MACE-MPA-0 (machine-learned potential) gives Pb2InNbO6 (space group Amm2) (remark: without LO-TO splitting) a top optical phonon of 698 cm-1.

PBE gives Cu2MgSiO4 (space group P-3m1) (remark: doubtful) a density of states within about 0.2 eV of the Fermi level of 0.347 states/eV per atom.

r²SCAN predicts that hexagonal NiKN3O9 (space group P-6c2, hexagonal) has a computed gap between filled and empty bands at the mesh's k-points, which can be wider than the band gap (0 if under 0.1 eV) of 2.41 eV.

LDA gives tetragonal RuTaC2 (space group P4/mmm, tetragonal) a density of states within about 0.2 eV of the Fermi level of 0.814 states/eV per atom, a mean Fermi velocity of 2.474 10⁵ m/s and a largest spin moment on one atom of 0.000 μB.

WC predicts that cubic indium (In) (space group Fm-3m, cubic) has a density of states within about 0.2 eV of the Fermi level of 0.454 states/eV per atom, a mean Fermi velocity of 14.60 10⁵ m/s and an elastic constant C12 of 44.11 GPa.

PW91 predicts that Hf5ZrN6 (space group P-6m2) (remark: doubtful: it includes the strain energy of another functional's geometry) has an energy of formation of -1.71 eV/atom.

PBEsol gives rhombohedral Zn3MgO4 (space group R3m, rhombohedral) (-1% strain applied along the [1-100] axis) an energy relative to the unstrained cell of 0.454 meV/atom and a uniaxial stress, positive in tension of -1.129 GPa.

rev-vdW-DF2 predicts that InGaNSb (space group Pmm2) has an energy of formation of 0.09 eV/atom.

WC predicts that GdCoNi4 (space group Cmmm) (+1.5% uniaxial strain along [100]) has a density of states within about 0.2 eV of the Fermi level of 1.199 states/eV per atom, a spin polarisation near the Fermi level of -52.36 % and a largest spin moment on one atom of 6.853 μB.

PBE predicts that tetragonal InPt2YSb (space group P4/nmm, tetragonal) (remark: doubtful: it includes the strain energy of another functional's geometry) has an energy of formation of -0.60 eV/atom.

GFN1-xTB (tight binding) gives W (space group Im-3m) a shear modulus (Hill average) of 140.7 GPa, a Young's modulus (Hill average) of 362.1 GPa, an elastic constant C11 of 424.4 GPa, an elastic constant C12 of 212.3 GPa and an elastic constant C44 of 170.1 GPa. Experiment gives it a shear modulus of 162.4 GPa (polycrystal, ultrasonic interferometry with X-ray diffraction), a Young's modulus of 406 GPa (wire), a C11 of 523.5 GPa (295 K, ultrasonic interferometry), a C12 of 203 GPa (cubic, single crystal, 298 K) and a C44 of 151.4 GPa (cubic, single crystal, 293 K).

PBEsol predicts that rhombohedral NiMgO2 (space group R-3m, rhombohedral) has a largest spin moment on one atom of 1.534 μB.